Computed values

Q: What does r2SCAN meta-GGA give for ordered Hf0.8Zr0.2N [I4/m, no. 87] (biaxially strained by +1.6% in the (001) plane)?
A: The lattice parameter a is 7.271 Å, the c lattice constant is 4.501 Å, the mass per unit volume is 12.21 g/cm³, the mean nearest-neighbour distance is 2.251 Å, the minimum first-shell distance around N is 2.251 Å and the largest N–ligand distance in the first coordination shell is 2.352 Å.

Task: estimate the PBE+D3(BJ) result for Au2 Cd2 O5 [P-3m1, no. 164].
Answer: lattice parameter a 3.421 Å, c lattice constant 11.58 Å, mass per unit volume 9.884 g/cm³ and mean nearest-neighbour distance 2.258 Å

Q: What does DFT (PBE) give for Ag1 Zn3 [P-6m2, no. 187] (biaxially strained by +2.4% in the (0001) plane)?
A: The lattice parameter a is 2.930 Å, the c lattice constant is 8.649 Å, the mass per unit volume is 7.851 g/cm³, the mean nearest-neighbour distance is 2.728 Å, the minimum first-shell distance around Ag is 2.780 Å and the largest Ag–ligand distance in the first coordination shell is 2.930 Å.

Q: What does r2SCAN meta-GGA give for ordered ZnSe0.2Te0.8 [Imm2, no. 44] (biaxially strained by +0.75% in the (001) plane)?
A: The lattice parameter a is 4.296 Å, the b-axis lattice constant is 21.48 Å, the c lattice constant is 5.960 Å, the mass per unit volume is 5.534 g/cm³, the mean nearest-neighbour distance is 2.578 Å and the minimum first-shell distance around Zn is 2.475 Å.

Q: What does DFT (PBEsol) give for Bi1 Hf2 K1 O6 [Pmm2, no. 25]?
A: The lattice parameter a is 4.068 Å, the b-axis lattice constant is 8.251 Å, the c lattice constant is 4.138 Å, the mass per unit volume is 8.382 g/cm³, the mean nearest-neighbour distance is 2.136 Å and the minimum first-shell distance around O is 1.988 Å.

Task: estimate the DFT (PBEsol) result for a free-standing 2D crystal of S2 V1.
Answer: lattice parameter a 3.128 Å, mean nearest-neighbour distance 2.331 Å and z_max − z_min of the atomic positions 2.948 Å

Task: estimate the DFT (PBE) result for w-AlN (at p = 3 GPa).
Answer: lattice parameter a 3.116 Å, c lattice constant 4.990 Å, mass per unit volume 3.245 g/cm³, mean nearest-neighbour distance 1.893 Å and minimum distance from Al to any other atom 1.893 Å
Measurements on AlN (point group 6mm, P63mc) at ambient pressure find a density of 3.26 g/cm³. Measurements on AlN (wurtzite, P63mc) at ambient pressure find a = 3.111 Å.

Task: estimate the DFT (PBEsol) result for Cu2 Li1 Na1 Se2 [P4mm, no. 99] (under uniaxial strain of -1.5% in the [001] direction).
Answer: lattice parameter a 3.928 Å, c lattice constant 6.677 Å, mass per unit volume 5.076 g/cm³, mean nearest-neighbour distance 2.603 Å, minimum first-shell distance around Li 2.816 Å and largest Li–ligand distance in the first coordination shell 3.104 Å